Computed values

compound  symmetry  theory  average volume per atom [Å3/atom]  experimental value
MoFe2Co2Be18  Fd-3m  r2SCAN  9  -
NbKO2S  P4mm, tetragonal  r2SCAN+rVV10  18  -
Ti2Ag3F14  P-1, triclinic  r2SCAN+U  17  -
Mg6Cu16Si7  Fm-3m  r2SCAN+rVV10  13  volume = 13.63 Å³/atom (diffraction)